Simulation summary

At the r2SCAN level, rutile vanadium(IV) oxide shows a highest magnetic moment on any atom of 0.89 μ_B, a μ_0M of 0.40 T and an absolute value of the spin polarization at E_F of 100 %.
At the r2SCAN level, Fe2NiN in C2221 shows an incompressibility of 180 GPa.
At the PBE level, Mg7Ag in Im-3m shows a volume of 21.6 Å³ per atom.
According to r2SCAN, Mn3CdN in Pm-3m (remark: the magnetic order is undecided) has a highest magnetic moment on any atom of 3.20 μ_B, a μ_0M of 1.83 T, an absolute value of the spin polarization at E_F of 52 % and an E(lowest non-FM order) − E(FM) of 4 meV per magnetic atom.
According to r2SCAN, sodium silver nitrite (NaAg(NO2)2) in C2/m, no. 12 has a volume of 13.9 Å³ per atom. Measurements on NaAg(NO2)2 (F222) find a volume of 14.32 Å³/atom (diffraction).
At the HSE06 level, lithium aluminium oxide (LiAlO2) in Pna21, no. 33 shows a formation energy from the elements of -2.84 eV/atom. Measurements on LiAlO2 (P41212) find a formation enthalpy of -1190 kJ/mol (298 K, Kubaschewski's thermochemical tables).
At the PBE level, Tc2N in Pnnm (no spin) shows a density of 9.99 g cm⁻³, a crystal binding energy relative to isolated atoms of 6.29 eV/atom and a DOS at the Fermi level of 0.80 per eV per atom.
At the r2SCAN level, NaBeAlF6 (sodium beryllium aluminum fluoride) in F-43m, no. 216 shows a shear modulus G of 56 GPa and a Young's modulus of 144 GPa.
At the r2SCAN level, Cu2MgO4 in I41/a (element: Li) shows an average binding energy of interstitial Li of 2.72 eV/atom, an average open-circuit voltage (OCV) for Li insertion of 2.72 V, a volume expansion upon Li insertion of 12.7 %, a lithium atoms accommodated per host formula unit of 1 and an E_hull of the Li-filled phase (that phase excluded from the hull) of 98 meV/atom.
At the r2SCAN+rVV10 level, cesium strontium chloride (CsSrCl3) in P4/mbm, no. 127 shows a formation energy from the elements of -2.69 eV/atom.
According to r2SCAN+U, LaCrSbO6 in C2/c, no. 15 has a magnetization M of 0.00 μB per atom.
At the r2SCAN level, potassium dititanate (K2Ti2O5) in C2/m, no. 12 shows a density of 3.01 g cm⁻³ and a crystal binding energy relative to isolated atoms of 5.72 eV/atom.
According to PBE, CrSnS2Cl in Pnma, no. 62 has a volume of 22.1 Å³ per atom.
According to r2SCAN+U, Li6Mn5O12 (lithium manganese oxide) in C2, no. 5 has a volume of 9.0 Å³ per atom.
At the HSE06 level, strontium monoxide (SrO) in P63/mmc, no. 194 shows a formation energy from the elements of -2.67 eV/atom. In the lab, SrO (Fm-3m) shows a formation enthalpy of -3.006 eV/atom.
According to HSE06, Ba3InS4Cl in I4/mcm has a theoretical energy gap of 3.85 eV.
According to r2SCAN, ordered Ge0.3Si0.7O2 in I-4, no. 82 has a magnetization M of 0.00 μB per atom.
At the PBE level, Ta2WIr3Ge3 (tantalum tungsten iridium germanide) in Imm2, no. 44 shows a density of 13.74 g cm⁻³, a crystal binding energy relative to isolated atoms of 6.81 eV/atom and a DOS at the Fermi level of 0.65 per eV per atom.
At the r2SCAN level, cubic NiP2 in Pa-3 shows a shear modulus G of 121 GPa and a Young's modulus of 288 GPa.
According to PBEsol, AuInTeSe in Pbam, no. 55 has a magnetization M of 0.00 μB per atom.
According to r2SCAN, PbHgF4 (lead mercury fluoride) in R-3m, no. 166 has a volume of 15.7 Å³ per atom.
According to r2SCAN+rVV10, cubic trilithium bismuthide has a shear modulus G of 25 GPa and a Young's modulus of 58 GPa.
At the r2SCAN+rVV10 level, EuB2O3F2 in P31m, no. 157 shows a formation energy from the elements of -3.19 eV/atom.
According to r2SCAN, Zr2TaNbB4 in Pmm2 has a volume of 12.4 Å³ per atom.